First-principles data

- TiTaPt2 (Cmmm): r2SCAN meta-GGA relative change in magnetic moment per unit volumetric strain, (dM/M)/(dV/V) 1.79, bulk modulus −V(∂P/∂V) 236 GPa
- La2MnVO6 (P21/c): r²SCAN+U relative change in magnetic moment per unit volumetric strain, (dM/M)/(dV/V) 0.06, bulk modulus −V(∂P/∂V) 152 GPa
- Sm3Co2Ge3 (Cmcm): r2SCAN meta-GGA (remark: 4f moments left out) relative change in magnetic moment per unit volumetric strain, (dM/M)/(dV/V) 1.22, bulk modulus −V(∂P/∂V) 88.5 GPa
- BaCuF6 (R-3m): r2SCAN meta-GGA relative change in magnetic moment per unit volumetric strain, (dM/M)/(dV/V) 0.02, bulk modulus −V(∂P/∂V) 57.5 GPa
- Cu6ZnO8 (Fm-3m): r2SCAN meta-GGA relative change in magnetic moment per unit volumetric strain, (dM/M)/(dV/V) 0.63, bulk modulus −V(∂P/∂V) 152 GPa
- YFe3 (P63/mmc): r2SCAN meta-GGA relative change in magnetic moment per unit volumetric strain, (dM/M)/(dV/V) 0.75, bulk modulus −V(∂P/∂V) 106 GPa
- NiPt2Zn (P4/mmm): r2SCAN meta-GGA relative change in magnetic moment per unit volumetric strain, (dM/M)/(dV/V) 1.02, bulk modulus −V(∂P/∂V) 212 GPa
- FeNiAs4 (P2/m): r2SCAN meta-GGA relative change in magnetic moment per unit volumetric strain, (dM/M)/(dV/V) 3.10, bulk modulus −V(∂P/∂V) 122 GPa
- Mn3Sn (Fm-3m): r2SCAN meta-GGA relative change in magnetic moment per unit volumetric strain, (dM/M)/(dV/V) 0.66, bulk modulus −V(∂P/∂V) 76.7 GPa; vs expt.: Mn3Sn (hexagonal kagome, antiferromagnetic, P63/mmc): bulk modulus = 64.5 GPa (single crystal, 300 K, resonant ultrasound spectroscopy)
- Ca2MnIr3Ga4 (P-4m2): r2SCAN meta-GGA relative change in magnetic moment per unit volumetric strain, (dM/M)/(dV/V) 0.51, bulk modulus −V(∂P/∂V) 108 GPa
- Ti5NbIn6 (Immm): r2SCAN meta-GGA relative change in magnetic moment per unit volumetric strain, (dM/M)/(dV/V) 4.27, bulk modulus −V(∂P/∂V) 98.9 GPa
- Y6MnS8 (Fm-3m): r2SCAN meta-GGA relative change in magnetic moment per unit volumetric strain, (dM/M)/(dV/V) 0.05, bulk modulus −V(∂P/∂V) 86.8 GPa
- SrCa2Ag (Cmcm): r2SCAN meta-GGA relative change in magnetic moment per unit volumetric strain, (dM/M)/(dV/V) -0.34, bulk modulus −V(∂P/∂V) 20.7 GPa
- Ti4AlSb (C2/m): r2SCAN meta-GGA relative change in magnetic moment per unit volumetric strain, (dM/M)/(dV/V) 3.02, bulk modulus −V(∂P/∂V) 123 GPa
- RhIrO4 (Cmmm): r2SCAN meta-GGA relative change in magnetic moment per unit volumetric strain, (dM/M)/(dV/V) 3.01, bulk modulus −V(∂P/∂V) 271 GPa
- Ba6NiAg (P-31c): r2SCAN meta-GGA relative change in magnetic moment per unit volumetric strain, (dM/M)/(dV/V) 0.44, bulk modulus −V(∂P/∂V) 11.7 GPa
- TaCo4Ga3 (I4/mmm): r2SCAN meta-GGA relative change in magnetic moment per unit volumetric strain, (dM/M)/(dV/V) 1.62, bulk modulus −V(∂P/∂V) 198 GPa
- Co5Al4Si (P4/mmm): r2SCAN meta-GGA relative change in magnetic moment per unit volumetric strain, (dM/M)/(dV/V) 3.40, bulk modulus −V(∂P/∂V) 197 GPa
- V3Ge (P4/mmm): r2SCAN meta-GGA relative change in magnetic moment per unit volumetric strain, (dM/M)/(dV/V) 5.90, bulk modulus −V(∂P/∂V) 171 GPa; vs expt.: V3Ge (A15, Pm-3n): bulk modulus = 176.7 GPa (4 K, adiabatic)
- Co6NiRh (P-6m2): r2SCAN meta-GGA relative change in magnetic moment per unit volumetric strain, (dM/M)/(dV/V) 0.71, bulk modulus −V(∂P/∂V) 219 GPa
- ScNbGe (P4/nmm): r2SCAN meta-GGA relative change in magnetic moment per unit volumetric strain, (dM/M)/(dV/V) 0.68, bulk modulus −V(∂P/∂V) 120 GPa
- Sm2Tl (Pmmn): r2SCAN meta-GGA (remark: 4f moments left out) relative change in magnetic moment per unit volumetric strain, (dM/M)/(dV/V) 0.23, bulk modulus −V(∂P/∂V) 52.7 GPa
- Ti3Pd2Al2 (R-3m): r2SCAN meta-GGA relative change in magnetic moment per unit volumetric strain, (dM/M)/(dV/V) 0.55, bulk modulus −V(∂P/∂V) 130 GPa
- BaSr4In5 (P4/mmm): r2SCAN meta-GGA relative change in magnetic moment per unit volumetric strain, (dM/M)/(dV/V) 5.31, bulk modulus −V(∂P/∂V) 25.5 GPa